DFT results

cubic ordered Hf0.5Ti0.5Ru in Fm-3m, no. 225 by r²SCAN → volume per atom 15.7 Å³ per atom
NbRhSb in F-43m by r²SCAN → modulus of rigidity 46 GPa, modulus of elasticity 127 GPa
Ni(331) by r²SCAN → work function φ 4.44 eV; vs observed: Ni (A1 (fcc), Fm-3m): work function = 5.01 eV (photoelectric emission)
cubic IrNiSi in F-43m, no. 216 by r²SCAN → modulus of rigidity 88 GPa, modulus of elasticity 234 GPa
rhombohedral FeCuLa2O6 in R-3, no. 148 by HSEsol → net magnetization 0.30 μB/atom
monoclinic Ta3Zr2Ge4 in P2_1/c, no. 14, compare: elements by RPBE → GGA-RPBE atomic volume 17.97 Å³ per atom, energy of formation E_f at the RPBE level -0.581 eV/atom
monoclinic K3BS3 in P2_1/c, no. 14 by diffusion Monte Carlo on cohesion (with LDA's fixed nodes, against r²SCAN) → DMC correction to the cohesive energy 0.00 eV/atom
monoclinic ZrSe3(001) in P2_1/m, no. 11 by r²SCAN+rVV10 → ionisation energy 5.63 eV
antifluorite K2S(110) by r²SCAN+rVV10 → surface energy σ 0.34 J/m^2
SrCaMgSi2O7 in P21 by r²SCAN → net magnetization 0.00 μB/atom
tetragonal Cu2CaO4 in I4_1/a, no. 88 by HSE06 → calculated bandgap energy 2.27 eV
tetragonal Pd7Co in I4/mmm, no. 139 by r²SCAN+DMFT at 600 K with a fixed double counting → smaller of the magnetic-ion shares of the valence and conduction band edge states in DMFT, taken as 0 when no gap exists or a wide band sets it 0.00 %
hexagonal SnCoZr(20-21) in P-62m, no. 189 by r²SCAN → surface energy σ 1.64 J/m^2
monoclinic KAsO2(010) in Cc, no. 9 by r²SCAN → surface energy σ 0.22 J/m^2
chalcopyrite ZnGeP2 in I-42d, no. 122 by r²SCAN → E_form -0.29 eV/atom; vs observed: formation enthalpy = -96.7 kJ/mol
orthorhombic GaBa4SbO8 in Cmmm, no. 65 by GW (G0W0@HSE06) → calculated bandgap energy 5.22 eV
orthorhombic ZnCd2S3 in Imm2, no. 44 by HSE06 → calculated bandgap energy 2.37 eV
Tc3Os in P63/mmc by the RPA on formation and cohesion (on r²SCAN's orbitals) → RPA atomization energy per atom 7.44 eV/atom, E_f (RPA) -0.068 eV/atom
cubic Al2Fe6B(100) in Fm-3m, no. 225 by r²SCAN → surface energy σ 2.02 J/m^2
Ag2Au2In in C2/m by r²SCAN → bulk modulus K 112 GPa
monoclinic As2TeSe2 in P2_1/c, no. 14 by HSE06 → calculated minimum vertical gap between the valence and conduction bands 2.10 eV
triclinic Li3BP2O8(10-1) in P-1, no. 2 by r²SCAN → surface energy σ 0.41 J/m^2
monoclinic PaCl5 in C2/c, no. 15 by optB86b-vdW → density 3.79 g cm⁻³, ΔE vs. competing phases -193 meV atom⁻¹; vs observed: density = 3.74 g/cm³ (monoclinic)
trigonal AlSrIO6 in P-31c, no. 163 by r²SCAN → modulus of rigidity 56 GPa, modulus of elasticity 144 GPa
orthorhombic CdAuAgLa2(010) in Cmmm, no. 65 by r²SCAN → surface energy σ 0.91 J/m^2
triclinic MgZr(PO4)2·4H2O in P-1, no. 2 by the RPA on the volume (on r²SCAN's orbitals) → RPA atomic volume 9.85 Å³ per atom; vs observed: volume = 9.85 Å³/atom (diffraction)
rhombohedral PdRhLa3 in R3, no. 146 by r²SCAN → E_form -0.68 eV/atom
monoclinic CdCu2GeTeS3 in Cm, no. 8 by r²SCAN → calculated bandgap energy 0.50 eV
double perovskite MnNiTb2O6 by r²SCAN+U (remark: 4f levels left out) → calculated minimum vertical gap between the valence and conduction bands 2.34 eV
monoclinic MoBaF7 in P2_1/c, no. 14 by r²SCAN+U → E_form -3.15 eV/atom
corundum-type Ti2O3 in R-3c, no. 167 by a learned potential, quasi-harmonic to first order, on a structure that the potential relaxed and DFT didn't → αc (300 K, MLIP) 12.5 ×10⁻⁶ K⁻¹; vs observed: linear thermal expansion coefficient = 26 10⁻⁶/K (along c, 283 to 333 K)
hexagonal GaCo3Nb2(11-20) in P6_3/mmc, no. 194 by r²SCAN → work function φ 4.24 eV